{"compound": "VMn2Al", "space_group": "I4/mmm", "method": "r2SCAN+rVV10", "remark": "doubtful", "density of states within about 0.4 eV of the Fermi energy [states/eV per atom]": 0.433, "spin polarisation of the electronic states near the Fermi level [%]": 16.62, "maximum spin magnetic moment on a single atom [μB]": 3.350, "measured": "VMn2Al (Fm-3m): ordered moment 1.5 μB (for Mn, give or take 0.3, by neutron diffraction)"}
{"compound": "ScMn2Si2", "space_group": "I4/mmm", "method": "r2SCAN meta-GGA", "density of states within about 0.4 eV of the Fermi energy [states/eV per atom]": 0.532, "spin polarisation of the electronic states near the Fermi level [%]": -17.47, "maximum spin magnetic moment on a single atom [μB]": 2.434}
{"compound": "α-ZrSi", "space_group": "Pnma", "method": "r2SCAN+SOC", "density of states within about 0.4 eV of the Fermi energy [states/eV per atom]": 0.290}
{"compound": "half-Heusler ErPdBi", "method": "PBEsol+SOC", "remark": "doubtful", "density of states within about 0.4 eV of the Fermi energy [states/eV per atom]": 2.013}
{"compound": "MoSnS3Se", "space_group": "C2/m", "method": "mBEEF", "density of states within about 0.4 eV of the Fermi energy [states/eV per atom]": 0.484}
{"compound": "HfVN2", "space_group": "P-6", "system": "lattice fixed to that of NbVN2", "method": "LDA (VWN)", "density of states within about 0.4 eV of the Fermi energy [states/eV per atom]": 0.581}
{"compound": "TiCuAg", "space_group": "P6_3/mmc", "method": "LDA (VWN)", "density of states within about 0.4 eV of the Fermi energy [states/eV per atom]": 0.766}
{"compound": "Mg4Cu3AgAl4", "space_group": "P2/m", "method": "r2SCAN+rVV10", "density of states within about 0.4 eV of the Fermi energy [states/eV per atom]": 0.239, "mixing enthalpy with respect to Imma MgCuAl and Imma MgAgAl [meV/atom]": 5.462}
{"compound": "TiRhIr2Al8", "space_group": "P4/mmm", "method": "r2SCAN+D3(BJ)-ATM", "density of states within about 0.4 eV of the Fermi energy [states/eV per atom]": 0.421}
{"compound": "CoFe3Cu", "space_group": "P2/m", "method": "DFT (PBEsol)", "density of states within about 0.4 eV of the Fermi energy [states/eV per atom]": 1.146, "spin polarisation of the electronic states near the Fermi level [%]": -14.22, "maximum zone-centre phonon frequency ω_max of the modelled cell [1/cm]": 315.6, "maximum spin magnetic moment on a single atom [μB]": 2.415, "mixing enthalpy with respect to R-3m CoCu4 and R-3m CoFe4 [meV/atom]": 58.01}
{"compound": "YScB4", "space_group": "Pmmm", "system": "superlattice with 1/1 periodicity", "method": "DFT (PBEsol)", "density of states within about 0.4 eV of the Fermi energy [states/eV per atom]": 0.327, "modulus of rigidity (Hill average) [GPa]": 173.1, "VRH Young's modulus [GPa]": 395.4, "polarization-averaged intraband plasma energy [eV]": 5.024, "ρ × λ (directional average) [10⁻¹⁶ Ω m²]": 11.27, "VRH Poisson's ratio": 0.142}
{"compound": "Hg7S2Se2Te3", "space_group": "C2/m", "method": "DFT (PBEsol)", "density of states within about 0.4 eV of the Fermi energy [states/eV per atom]": 0.416}